WRuGe2 (Fm-3m), neutral W-on-Ge antisite, 32-atom cell, from the pure elements; HSE06 (remark: doubtful: it includes the strain energy of another functional's geometry); formation enthalpy -0.56 eV
Cr8N (P4_2/mnm, #136); r2SCAN; computed band gap 0.00 eV
Al3GaInP5(010) slab (Imm2, #44), film thickness 7.8 Å; r2SCAN; conduction band minimum below the vacuum level 4.14 eV
L10 IrV, As_Ir, substitution level 1/16; MACE-MPA-0 (machine-learned potential); ΔE_sub 0.94 eV
Ni6Pt (R-3, #148); HSE06; electronic DOS in a window of about ±0.4 eV centered on the Fermi energy 0.265 states/eV per atom; spin polarisation of the electronic states near the Fermi level -20.80 %; maximum local spin moment 1.034 μB
Cl6KRb2Rh(11-20) slab (P-3m1, #164), film thickness 10.5 Å; sX-LDA; conduction band minimum below the vacuum level 3.84 eV
Ir2Ti3Zn3(10-10) slab (P-62m, #189), film thickness 12.0 Å; rev-vdW-DF2 (remark: doubtful: it includes the strain energy of another functional's geometry); surface energy σ 2.42 J m-2
half-Heusler BiErPd; PBEsol; V/N 24.4 Å3/atom
CsCl-type cobalt aluminide, Hf_Al, with 12.5% hafnium; LDA (remark: doubtful); cell spin magnetic moment 0.000 μB
As2BaCaZn (Cmc2_1, #36); PET-OMat-S (machine-learned potential); V/N 27.4 Å3/atom
MgZn2SSe2 (I-4m2), (100) surface, 7.9 Å film; r2SCAN+SOC (remark: doubtful: it includes the strain energy of another functional's geometry); surface energy σ 0.47 J m-2
Cs2PbS4Zn2 (C2/m, #12); HSE06; computed widest DOS gap near the Fermi level EF 2.339 eV; computed energy of the lowest unoccupied state relative to the highest occupied state 2.339 eV
HfMgSc14 (P4/mmm, #123), neutral v_Sc (site 3 of 5), 32 atoms per supercell, pure elements as reference; PBEsol; formation enthalpy 1.75 eV
Pt2Sn3 (R-3c), Bi substituting for Sn, 1 in 18; optB86b-vdW; electronic DOS in a window of about ±0.4 eV centered on the Fermi energy 0.424 states/eV per atom
Hf5Ga2N3 (R-3m), neutral Ga vacancy, 40-atom cell; r2SCAN+SOC; electronic DOS in a window of about ±0.4 eV centered on the Fermi energy 0.381 states/eV per atom
As2CaLaPd2 (P-3m1, #164), neutral v_As, 24 atoms per supercell, pure elements as reference; HSE06 (remark: doubtful: it includes the strain energy of another functional's geometry); formation enthalpy 3.33 eV
C2CsO2Rb (Cmcm, #63); vdW-DF-C09 (remark: doubtful: it includes the strain energy of another functional's geometry); formation enthalpy -0.96 eV atom⁻¹
H4PtSr (Immm, #71); PBEsol; hole conductivity effective mass (directional harmonic mean) 0.421 m0; modulus of rigidity (Hill average) 20.06 GPa; E_Hill 52.19 GPa; isotropic Poisson ratio (VRH) 0.301; longitudinal wave velocity of the polycrystalline aggregate 3.242 km/s
Fe2Yb(10-10) slab (P6_3/mmc, #194), film thickness 4.3 Å; r2SCAN; work function 2.83 eV
CoFe3 (C2/m, #12), Ni_Fe (site 2 of 3), substitution level 1/24; r2SCAN; ΔE_sub 0.37 eV
MnO2 (I4/m), (110) surface, 6.9 Å film; HSE06 (remark: not the ground state); valence band maximum below the vacuum level 8.46 eV
YZr2Ga (Cmcm); r2SCAN; V/N 23.7 Å3/atom
SrVO3 (P21/m); PET-OMat-S+D3(BJ) (machine-learned potential); V/N 15.4 Å3/atom; vs experiment: SrVO3 (Pm-3m): volume 11.32 Å³/atom (diffraction)
O4V2Zn (P3m1, #156), neutral Va_O (site 5 of 12), calculated in a cell of 42 atoms; r2SCAN; electronic DOS in a window of about ±0.4 eV centered on the Fermi energy 0.370 states/eV per atom; spin polarisation of the electronic states near the Fermi level 99.64 %; cell spin magnetic moment 24 μB; maximum local spin moment 1.721 μB
CdS6Se2Zn7 (P3m1, #156), neutral Li_i, 48 atoms per supercell, pure elements as reference; r2SCAN+D4; formation enthalpy 0.98 eV
Fe5Ga(100) slab (C2/m, #12), film thickness 6.9 Å; PBEsol+DMFT; computed band gap 0.00 eV
MoTe2 (P63mc), sheet, 3 layers; HSE06; computed band gap 1.41 eV; vs experiment: MoTe2 (phase not stated): optical gap 1.1 eV (monolayer, A-exciton energy)
LuAlTa2O8 (P2); SCAN; hole conductivity effective mass (directional harmonic mean) 1.738 m0
NiN2S2 (C2/m); rVV10; formation enthalpy -0.22 eV atom⁻¹
Al3Pd2RhZr3(10-10) slab (P-62m, #189), film thickness 12.4 Å; PBEsol; work function 3.83 eV
BiI2O2Y, Br_I (next to 1 Bi, 4 I, 4 O and 4 Y) in a sheet, substitution level 1/8; r2SCAN+D3(BJ) (remark: doubtful); valence band maximum below the vacuum level 6.47 eV
Br3CsIn (R-3, #148), neutral v_Cs, 30 atoms per supercell, pure elements as reference; r2SCAN+D4+SOC (remark: doubtful: it includes the strain energy of another functional's geometry); formation enthalpy 4.03 eV